| Crystal | Symmetry | System | Theory | Remark | Result | expt. |
|---|---|---|---|---|---|---|
| orthorhombic GaAlS3 (gallium aluminum sulfide) | Cmc2_1 | - | LDA | - | formation energy -1.01 eV per atom | - |
| Au3Ag4 | Immm | +3.6% uniaxial strain along [010] | PBEsol | - | density of states within about 0.2 eV of the Fermi level 0.246 states/eV per atom; energy relative to the unstrained cell 4.459 meV/atom; uniaxial stress, positive in tension 2.490 GPa | - |
| cubic Cs3NaS (cesium sodium sulfide) | Pm-3m | - | r2SCAN | - | formation energy -0.66 eV per atom | - |
| rhombohedral Ag3AuTeSe | R3 | under biaxial strain of +1.6% in the (0001) plane | PBEsol | - | lowest optical phonon at the zone centre (negative if imaginary) 45.34 cm⁻¹ | - |
| cubic Ta-Cr-Fe compound Ta2CrFe | Fm-3m | under biaxial strain of +3% in the (001) plane | r2SCAN | - | volume 14.9 Å³ per atom | - |
| tetragonal B3N2P | I-4m2 | [100] axis strained by +4.5%, remaining dimensions unchanged | GFN1-xTB (tight binding) | without LO-TO splitting | highest zone-center phonon frequency 949 cm⁻¹ | - |
| tetragonal LaNaOS | P4/nmm | - | HSE06 | - | formation energy -2.46 eV per atom | - |
| hexagonal Ag-Sn compound Ag3Sn | P6_3/mmc | - | SCAN+rVV10 | doubtful: it includes the strain energy of another functional's geometry | formation energy 0.01 eV per atom | Ag3Sn (Pmmn): formation enthalpy = -18.8 kJ/mol, or -0.0486 eV per atom (extrapolated from measurements at 327 to 427 K, at 298 K, by electromotive force measurements) |
| CoSi | Pnma | - | PBEsol | - | density of states within about 0.2 eV of the Fermi level 0.593 states/eV per atom | - |
| Co2Si3Ge | Pn-3m | - | PET-OMAD-S (machine-learned potential) | - | bulk modulus 160 GPa | - |
| trigonal Sn6S5Se | P-3m1 | - | PBEsol | - | formation energy -0.47 eV per atom | - |
| InAlP2 | R3m | - | r2SCAN+D4 | - | calculated smallest direct gap 1.930 eV | Al0.5In0.5P (alloy, F-43m): smallest direct gap = 2.61 eV (film, 6e+17 carriers per cm³, p-type cladding layer in laser structure, photoreflectance) |
| Hg2AgAlTe4 | I-42m | - | MVS | - | hole mass (harmonic mean over directions) 0.437 m_e | - |
| monoclinic CdH4O2BrCl | Cm | at the lattice parameters of MgH4O2BrCl | HSE06 | - | calculated smallest direct gap 4.676 eV | - |
| tetragonal ordered Mg0.5Zn0.5La | P4/mmm | - | PBEsol | - | density of states within about 0.2 eV of the Fermi level 0.899 states/eV per atom; mean Fermi velocity 3.279 10⁵ m/s; shear modulus (Hill average) 21.69 GPa; Young's modulus (Hill average) 55.71 GPa; elastic constant C11 59.01 GPa; elastic constant C12 38.78 GPa | - |
| rhombohedral Pd-Cu compound Pd3Cu2 | R-3m | P = 8 GPa | HISS | - | calculated band gap 0.00 eV | - |
| NbOClBr2 | C2 | -2.4% uniaxial strain along [100], other dimensions held | HSE06+D3(BJ) | - | calculated band gap 3.18 eV | - |
| fluorite-type CoSi2 | - | under biaxial strain of +2% in the (110) plane | LDA | - | density of states within about 0.2 eV of the Fermi level 0.350 states/eV per atom; mean Fermi velocity 7.276 10⁵ m/s; energy relative to the unstrained cell 9.526 meV/atom; mean in-plane stress, positive in tension 5.732 GPa | - |
| monoclinic PdNiSi2 (palladium nickel silicide) | Cm | - | PBEsol | - | bulk modulus 165 GPa | - |
| monoclinic ordered Zr0.75Ti0.25Se2 | Cm | - | PBEsol | - | density 6.036 g/cm³; mean distance to the nearest neighbour 2.623 Å; lattice constant a 10.60 Å; lattice constant b 7.665 Å; lattice constant c 7.208 Å; β of the conventional cell 116.4 ° | - |
| monoclinic Sr2GeO4 | P2_1/m | - | revPBE0 | - | calculated smallest direct gap 6.104 eV | - |
| tetragonal CdAs2 (cadmium arsenide) | I4_122 | - | r2SCAN | - | formation energy -0.15 eV per atom | formation enthalpy = -18 kJ/mol |
| trigonal Na2KAt3 | P-3m1 | - | PBEsol | - | bulk modulus 14 GPa | - |
| orthorhombic Nb3C (niobium carbide) | Cmcm | - | PET-OMat-S (machine-learned potential) | - | lowest optical phonon at the zone centre (negative if imaginary) 118.5 cm⁻¹ | - |
| BaMnWO6 | P312 | +2% uniaxial strain along [11-20] | PBEsol+U+SOC | - | largest spin moment on one atom 3.049 μB; largest orbital moment on one atom, in size 0.026 μB | - |
| monoclinic ordered In0.5Al0.5Sb0.25As0.75 | Cm | - | HSE06 | - | formation energy -0.41 eV per atom | - |
| chalcostibite CuSbS2 | - | -1.6% uniaxial deformation along [010] | RS-DDH | - | calculated band gap 1.60 eV | unstrained CuSbS2 (Pnma): band gap = 1.5 eV (approximate) |
| rhombohedral NaS (sodium sulfide) | R3m | - | HSEsol | - | calculated band gap 2.15 eV | - |
| monoclinic ZnAl2ZrN4 (zinc aluminum zirconium nitride) | Pm | - | PET-MAD-S 1.6+D3(BJ) (machine-learned potential) | - | bulk modulus 181 GPa | - |
| monoclinic Ba2MgAgAu4Zn4 | C2/m | - | PET-OMat-S (machine-learned potential) | - | formation energy -0.47 eV per atom | - |
| tetragonal Mg-Nb-Ni compound MgNb2Ni3 | P4/mmm | - | PBEsol+SOC | - | density of states within about 0.2 eV of the Fermi level 0.714 states/eV per atom | - |
| tetragonal Ca-La-Ni compound Ca2LaNi | P4mm | - | PBEsol | - | resistivity times mean free path, ρλ (mean over directions) 19.93 10⁻¹⁶ Ω m²; resistivity times mean free path, ρλ (in the basal plane) 17.70 10⁻¹⁶ Ω m²; resistivity times mean free path, ρλ (along c) 26.66 10⁻¹⁶ Ω m²; Poisson's ratio (Hill average) 0.311; longitudinal speed of sound in a polycrystal 3.502 km/s; transverse speed of sound in a polycrystal 1.836 km/s | - |